DFT results

Compound & Symmetry & Case & Theory & Remark & Result & experiment \\
\hline
VNbFe4 & F-43m & - & PBEsol+SOC & doubtful & DOS within ~0.2 eV of E$_F$ 1.394 states/eV per atom; largest single-site spin moment (m$_{max}$) 1.615 Bohr magnetons; magnitude of the largest atomic orbital magnetic moment 0.073 Bohr magnetons & - \\
cubic BCeIr$_3$ & Pm$\bar{3}$m & -2.4% biaxial strain parallel to (001), zero out-of-plane strain & PBEsol & doubtful & DOS within ~0.2 eV of E$_F$ 1.559 states/eV per atom & - \\
tetragonal NbRu$_2$V$_3$ & P4/mmm & constrained to the V$_3$NbFe$_2$ lattice & r2SCAN & - & DOS within ~0.2 eV of E$_F$ 1.035 states/eV per atom & - \\
Ag5Au2 & C2/m & - & PBEsol & - & theoretical E$_g$ 0.0 eV & - \\
orthorhombic CdPb$_3$Se$_4$ & Amm2 & under an applied pressure of 2 GPa & GW (G0W0@HSE06) & doubtful & absorption index k at 589 nm 0.872 & - \\
tetragonal Si$_2$WZr$_2$ & P4/mbm & - & LDA & - & DOS within ~0.2 eV of E$_F$ 0.350 states/eV per atom & - \\
orthorhombic O$_2$S & Aea2 & - & MACE-MPA-0+D3(BJ) (machine-learned potential) & - & mean atomic volume 19 Å^3/atom & volume = 18.45 Å³/atom (143 K, diffraction) \\
rhombohedral AgInSe$_2$ & R$\bar{3}$m & shear strain of +2.4% between the [0001] and [11$\bar{2}$0] directions & LDA & - & DOS within ~0.2 eV of E$_F$ 0.285 states/eV per atom; Fermi velocity averaged over the Fermi surface 3.939 10⁵ m/s & - \\
hexagonal GeMn$_2$ & P6$_3$/mmc & ferromagnetically ordered & HSE06 & - & theoretical E$_g$ 0.0 eV & - \\
orthorhombic F$_6$NPdS$_2$ & Cmmm & - & r²SCAN+D3(BJ) & doubtful & E$_f$ -0.9 eV/atom & - \\
tetragonal Fe$_4$Ge & I4/m & parallel spin alignment & HSE06 & - & theoretical E$_g$ 0.0 eV & - \\
tetragonal CaMgSi$_2$Zn & I$\bar{4}$m2 & - & HISS & - & bulk modulus K 66 GPa & - \\
Sn6SSeTe4 & Cm, no. 8 & on the lattice of Pb6SSeTe4 & evGW0@PBEsol & - & theoretical E$_g$ 0.3 eV & - \\
rhombohedral CdGa$_4$P$_4$Se & R3m & - & PBEsol & - & direction-averaged hole mass m$_h$ (harmonic mean) 0.225 m_e & - \\
tetragonal Sb$_5$ScY$_4$ & I4/m & - & MACE-MPA-0 (machine-learned potential) & - & bulk modulus K 59 GPa & - \\
monoclinic C$_4$Nb$_2$Ti$_3$ & C2/m & - & PBEsol+DMFT & - & largest local d moment surviving at long times in the paramagnet 0.092 Bohr magnetons; largest instantaneous d-shell moment m$_{inst}$ 1.671 Bohr magnetons; QP mass enhancement 1.080 & - \\